| crystal | space group | system | functional | remark | calculated band gap E_g [eV] | measured |
|---|---|---|---|---|---|---|
| SnS2 | R-3m | +3% uniaxial strain along [1-100] | PBEsol0 | - | 2.63 | unstrained SnS2 (hexagonal, P-3m1): band gap = 2.22 eV (300 K) |
| SnZnNa2STe3 | Cm, monoclinic | using the Ag2ZnSnSTe3 cell parameters | HISS | - | 1.62 | - |
| ZrAg3F7 | Cm, monoclinic | - | PBE0 | - | 4.26 | - |
| Bi2In5Cs | P3m1, trigonal | - | PBEsol | - | 0.00 | - |
| BaLa2Zn2 | Cmmm | - | MS0 | - | 0.00 | - |
| RuTi2Ta | P4/mmm, tetragonal | - | HISS | - | 0.00 | - |
| Ti2CoSi | F-43m | on the lattice of Ti2CoGa | HSEsol | doubtful | 0.58 | - |
| Ir7Hf | Fm-3m, cubic | - | HSE06 | - | 0.00 | - |
| CdPtNbLi | F-43m, cubic | using the LiNbPtZn cell parameters | PBEsol | - | 0.67 | - |
| NbTiSi | I4mm, tetragonal | - | HISS | - | 0.00 | - |
| digallium pentatelluride | I4/m, tetragonal | (001)-plane biaxial strain: +1.2% | r2SCAN | - | 1.34 | Ga2Te5 (I4/m): smallest direct gap = 1.36 eV (film, optical absorption corrected for scattering) |
| RhMn2B2 | Cmmm, orthorhombic | +1.5% [010]/[001] shear strain | HSE12s | - | 0.00 | - |
| VCa5O6 | C2/m, monoclinic | - | PBEsol+DMFT | not the ground state | 3.27 | - |
| nitrogen | P63/mmc, hexagonal | external pressure of 1.5 GPa | DD-PBE0 | - | 13.33 | N2 (Pa-3): optical gap = 8.5 eV (film, 6 K, VUV absorption) |
| PtTe | R-3m, rhombohedral | +1.6% (0001) biaxial strain, out-of-plane dimension fixed | HISS | - | 0.00 | unstrained PtTe (R-3m): band gap = 0 eV (a metal, no gap) |
| In2Cu | I4/mcm, tetragonal | using the AuIn2 cell parameters | PBEsol | - | 0.00 | - |
| Nb3B4 | Immm | - | LDA | - | 0.00 | band gap = 0 eV (metallic, no gap) |
| W4VZr | F-43m, cubic | using the ZrNbW4 cell parameters | r2SCAN | - | 0.00 | - |
| Ga3In2P4Sb | R3m, rhombohedral | (0001)-plane biaxial strain: +0.8% | SOGGA | - | 0.00 | - |
| InKS | P21/m, monoclinic | (001)-plane biaxial strain: +2% | HSE06 | - | 1.34 | - |
| Mo2NbTa | F-43m, cubic | - | rSCAN | - | 0.00 | - |
| BaAg2Sn2 | I4/mmm | - | optB88-vdW | - | 0.00 | - |
| Bi2GeO5 | Cmc21 | - | PBEsol | - | 2.31 | Bi2GeO5 (orthorhombic, Cmc21): optical gap = 3.35 eV (powder, nanostructure, from absorption edge near 370 nm, nanosheet microflowers, UV-vis diffuse reflectance) |
| In6NP4As | R3, rhombohedral | - | LC-ωPBE | - | 5.11 | - |
| GeO | Pmn21 | - | optB88-vdW | - | 1.47 | - |
| Tl2K3RbI6 | C2, monoclinic | - | HSE06 | - | 4.11 | - |
| HfRu4VN6 | P3m1 | - | N12 | - | 0.00 | - |
| Zn2TaTi | P4/mmm, tetragonal | - | PBEsol+DMFT | - | 0.00 | - |
| SnZn2Se4 | I-42m, tetragonal | - | PBEsol+U | - | 1.19 | - |
| CaMgSe2 | R-3m | - | HSE06 | - | 3.39 | - |
| Sc2GeS4 | C2/m | - | PBEsol | - | 0.42 | - |
| wurtz-stannite CdCu2SiSe4 | - | +4.5% [100]/[001] shear strain | SCAN0 | - | 2.42 | - |